Simulation summary

When TiZr$_3$O$_8$ (Amm2) is calculated with MACE-MPA-0 (machine-learned potential), the formation energy from the elements is -3.35 eV/atom.
We ran LDA on Pb2ZrSnO6 (P4mm) and found that its CBM effective mass is 0.32 m0.
We ran SevenNet-0 (machine-learned potential) on CoNiSi$_4$ (P4/mmm) (-4.5% biaxial strain in the (001) plane) and found that its strain-induced change in total energy is 9.791 meV/atom and its mean in-plane stress σ$_∥$ (positive = tensile) is -3.286 GPa.
When GeSi$_2$ (C2/m) (-1.5% biaxial strain in the (001) plane) is calculated with PET-MAD-S 1.6 (machine-learned potential) (remark: without LO-TO splitting), the highest phonon wavenumber at q = 0 (without LO–TO splitting) is 512 cm-1.
We ran rev-vdW-DF2 on B2NP (P-6m2) and found that its volume is 12.3 Å³/atom.
When GeO$_2$ (P4$_2$/mnm) (on the lattice of TiO2) is calculated with PBE, the mean NN distance is 1.932 Å and the average Ge-site bond length (6 nearest neighbors) is 1.970 Å.
We ran r2SCAN on MgZn$_3$O$_4$ (Pc) and found that its relative energy vs. Cc ordering is -0.300 meV/atom.
When YFeNi$_4$N$_8$ (F$\bar{4}$3m) is calculated with PBE+rVV10L, the mean density of states in a window of roughly ±0.4 eV centred on E$_F$ is 0.421 states/eV per atom.
When Ta2Nb3C5 (R-3m) (+1% biaxial strain in the (0001) plane) is calculated with PET-OMat-S (machine-learned potential), the strain-induced change in total energy is 3.445 meV/atom and the mean in-plane stress σ$_∥$ (positive = tensile) is 4.842 GPa.
When YVN$_2$Br$_2$ (R3m) is calculated with PBE+D3(BJ), the formation energy from the elements is -1.24 eV/atom.
When ferroelectric LiTaO$_3$ (+1% uniaxial strain along [11-20]) is calculated with LDA, the volume is 10.2 Å³/atom. In experiments on unstrained LiTaO3 (R3c), the volume is 10.57 Å³/atom (293 K, diffraction).
We ran PBEsol on Ta$_2$HfSi$_6$ (C222) and found that its formation energy from the elements is -0.60 eV/atom.
We ran PBE+D2 on In$_2$PAs (R$\bar{3}$m) and found that its calculated energy gap is 0.00 eV.
We ran PBE+D2 on Mo$_2$Se$_3$Te (P3m1) (+1.2% biaxial strain in the (0001) plane) (remark: doubtful) and found that its CBM effective mass is 0.57 m0.
We ran MACE-MPA-0 (machine-learned potential) on Li$_2$TaNbO$_6$ (P4/m) and found that its elastic tensor component C$_{44}$ is 65.65 GPa.
We ran LDA on ZrPbSi$_2$Ge$_4$ (Pm) and found that its mean density of states in a window of roughly ±0.4 eV centred on E$_F$ is 0.403 states/eV per atom.